r2SCAN+D3(BJ)-ATM gives InGa2Al2N5 in Imm2 a computed band-gap energy of 1.95 eV.
HSE predicts that wurtzite ZnO in P63mc (-1% uniaxial strain along [11-20]) has a computed band-gap energy of 2.50 eV. In experiments on unstrained ZnO (P63mc), the band gap is 3.2 eV (300 K).
HISS predicts that CaZnPb2As4 in I-4 has a computed band-gap energy of 0.38 eV.
B3PW91 gives Cs3NaS in Pm-3m (lattice parameters set to Cs3NaSe values) a computed band-gap energy of 1.16 eV.
HSE predicts that K2Mg2SbP in P21/m (2/2 SL) has a computed band-gap energy of 1.87 eV.
HSE03 gives Nb6PdGa in Pm-3 a computed band-gap energy of 0.00 eV.
PBEsol+D3(BJ) gives tetragonal GeO2 (+1.6% strain applied along the [001] axis) a computed band-gap energy of 1.41 eV. In experiments on unstrained GeO2 (rutile, P42/mnm), the band gap is 4.68 eV.
HISS gives Fe2Al in I4/mcm a computed band-gap energy of 0.00 eV.
r²SCAN predicts that K4ZnSb2 in R-3m has a computed band-gap energy of 1.31 eV.
HSE predicts that Be4ZrTi in Immm (under biaxial strain of +1% in the (001) plane) has a computed band-gap energy of 0.00 eV.
r²SCAN gives SrTe2 in C2/c a computed band-gap energy of 0.19 eV.
WC gives TaMoAuPt in Pmmm a computed band-gap energy of 0.00 eV.
rVV10 predicts that Sn6SSeTe4 in P3m1 (lattice parameters set to Ge6SSeTe4 values) has a computed band-gap energy of 0.00 eV.
DD-PBE0 gives RbC in P-62m (lattice parameters set to CsC values) a computed band-gap energy of 6.49 eV.
evGW0@r2SCAN gives Ti3GeO8 in P-4m2 a computed band-gap energy of 6.93 eV.
HLE17 predicts that cubic BAs has a computed band-gap energy of 1.95 eV. In experiments on it, the band gap is 1.82 eV (cubic (zinc blende), single crystal, 300 K, UV-visible absorption).